compound & symmetry & system & method & remark & result & measured \\
\hline
YNbO$_4$ (yttrium niobate) & Imm2 & - & DFT-PBE & - & calculated E$_g$ (direct) 3.972 eV & YNbO4 (C2/c): optical gap 4.4 eV (at an unstated temperature, from Tauc plots of transmittance, on a single crystal) \\
Al5SbAs4 & R3m & - & DFT-PBEsol & without LO-TO splitting & highest optical phonon frequency at Γ 379 1/cm & - \\
alpha-zirconium & P6$_3$/mmc & -0.5% uniaxial strain along [0001] & PET-OMAD-S (machine-learned potential) & without LO-TO splitting & highest optical phonon frequency at Γ 166 1/cm & - \\
Ga$_6$Al$_2$TeSe$_7$ & P3m1 & -1% biaxial strain in the (10-10) plane & r2SCAN+D3(BJ) & - & directionally averaged hole effective mass (harmonic mean) 0.279 m_e; elastic strain energy 1.330 meV per atom; mean in-plane stress σ$_∥$ (positive = tensile) -0.750 GPa & - \\
Mn$_6$GaSn & P$\bar{6}$m2 & -1.6% uniaxial strain along [0001] & DFT-PBEsol & - & average DOS within approximately ±0.2 eV of the Fermi level 1.438 states/eV per atom; spin polarisation near the Fermi level 51.82 %; maximum local spin moment 1.337 Bohr magnetons; elastic strain energy 2.649 meV per atom; uniaxial tensile stress (negative in compression) -4.507 GPa & - \\
Hf$_2$Zr$_2$GeO$_{10}$ & R$\bar{3}$m & - & DFT-PBEsol & - & directionally averaged hole effective mass (harmonic mean) 1.301 m_e & - \\
L12 Pt3Zn & Pm-3m & - & DFT-r2SCAN & doubtful & average Fermi velocity 4.219 10⁵ m/s & - \\
beta-silicon nitride & P6$_3$/m & at 5 GPa & GFN1-xTB (tight binding) & - & calculated band gap 5.00 eV & Si3N4 (amorphous) at ambient pressure: band gap 5.0 eV (298 K) \\
La$_4$PdCoO$_8$ & C2/m & - & DFT-PBE & - & average DOS within approximately ±0.4 eV of the Fermi level 0.305 states/eV per atom; spin polarisation near the Fermi level -55.77 % & - \\
hexagonal close-packed ruthenium metal & - & at 6 GPa & DFT-PBEsol & - & volume 13.1 Å3/atom & Ru (P63/mmc) at ambient pressure: volume 13.57 Å³/atom (diffraction) \\
LiGa$_2$ & Fm$\bar{3}$m & on the lattice of AuGa2 & DFT-PBE & without LO-TO splitting & highest optical phonon frequency at Γ 344 1/cm & - \\
CoRh & P$\bar{6}$m2 & - & LAK & - & magnetic moment 1.42 μ_B/atom & - \\
MgYAuPb & F$\bar{4}$3m & +1% biaxial strain in the (001) plane & DFT-PBE & doubtful & elastic strain energy -0.239 meV per atom & - \\
33R-silicon carbide & - & -3% uniaxial strain along [1-100] & DFT (LDA) & - & lattice parameter c 82.95 Å; crystallographic density D$_x$ 3.327 g/cm^3; mean distance to the closest neighbouring atom 1.850 Å; shortest Si–neighbor distance in the first coordination shell 1.850 Å; maximum first-shell Si–neighbour separation r$_{max}$ 1.883 Å; mean lateral strain ε$_{lat}$ 0.494 % & unstrained SiC (33R, R3m): a = 3.073, c = 82.94 Å (hexagonal axes); unstrained SiC (4H, P63mc): density 3.208 g/cm³ (288 K) \\
CaMg$_2$PBi & P3m1 & +3.6% biaxial strain in the (11-20) plane & WC & without LO-TO splitting & highest optical phonon frequency at Γ 274 1/cm & - \\
Ni$_6$SbTe$_2$ & I4mm & - & DFT-PBE & - & E$_f$ 0.00 eV atom⁻¹ & - \\
Ge$_4$Sb$_3$Br$_3$ & P2$_1$/m & - & rev-vdW-DF2 & - & E$_f$ -0.15 eV atom⁻¹ & - \\
Ag3CuNi2Sn2 & Pm & +6.75% shear strain between [100] and [010] & DFT-PBE & - & average DOS within approximately ±0.2 eV of the Fermi level 0.430 states/eV per atom & - \\
ZrCrN2 & P-3m1 & on the lattice of ZrMoN2 & DFT-PBE & - & average DOS within approximately ±0.2 eV of the Fermi level 0.473 states/eV per atom; spin polarisation near the Fermi level 45.41 %; maximum local spin moment 2.050 Bohr magnetons & - \\
Y$_2$ZnZrO$_6$ & P2$_1$/c & - & MACE-MPA-0+D3(BJ) (machine-learned potential) & without LO-TO splitting & highest optical phonon frequency at Γ 686 1/cm & - \\
GeSiO4 & Imm2 & at 7.5 GPa & DFT-r2SCAN & - & volume 15.6 Å3/atom & - \\
TiTaRu2 & P4/mmm & - & DFT-PBEsol & - & average DOS within approximately ±0.2 eV of the Fermi level 0.777 states/eV per atom; average Fermi velocity 3.150 10⁵ m/s & - \\
Cd$_3$Pr & R$\bar{3}$m & +2% biaxial strain in the (0001) plane, other dimensions held & DFT-PBE & - & maximum local spin moment 2.189 Bohr magnetons & - \\
RhCo$_3$ & Pm$\bar{3}$m & - & DFT-PBEsol & - & average DOS within approximately ±0.2 eV of the Fermi level 1.346 states/eV per atom; average Fermi velocity 2.799 10⁵ m/s; spin polarisation near the Fermi level -50.28 %; maximum local spin moment 1.764 Bohr magnetons & - \\
Nb$_2$CrSe$_4$ & C2/m & - & DFT-PBEsol & doubtful & average DOS within approximately ±0.2 eV of the Fermi level 0.865 states/eV per atom & - \\
Ti3Ni3GeSi2 & P-6 & - & DFT-r2SCAN & doubtful: it includes the strain energy of another functional's geometry & E$_f$ -0.77 eV atom⁻¹ & - \\
NiAs-type chromium monotelluride & P6$_3$/mmc & -3% biaxial strain in the (0001) plane, other dimensions held & DFT-PBEsol & - & magnetic moment 1.55 μ_B/atom & unstrained CrTe (hexagonal pyrrhotite structure, P63/mmc): saturation moment per atom 1.2 μB (0 K) \\
GeSi$_2$N$_4$ & Pm & -2.25% biaxial strain in the (010) plane & GFN1-xTB (tight binding) & - & volume 11.4 Å3/atom & - \\
TlAlP$_2$ & R3m & - & MACE-MPA-0 (machine-learned potential) & - & volume 24.0 Å3/atom & - \\
cubic BZO & - & - & GLLB-SC & - & effective mass of electrons 0.58 m_e & - \\
GeSc$_2$SeTe$_3$ & Imm2 & -1.5% uniaxial strain along [001] & PET-OMAD-S (machine-learned potential) & - & volume 26.5 Å3/atom & - \\
Sc$_2$YAlO$_6$ & R3 & - & MACE-MPA-0 (machine-learned potential) & - & polycrystalline shear modulus in the Voigt-Reuss-Hill approximation 77.31 GPa; Young's modulus (Voigt–Reuss–Hill average) 201.2 GPa; elastic tensor component C$_{11}$ 299.2 GPa; elastic tensor component C$_{12}$ 140.1 GPa; elastic tensor component C$_{13}$ 101.6 GPa; elastic tensor component C$_{33}$ 247.9 GPa & - \\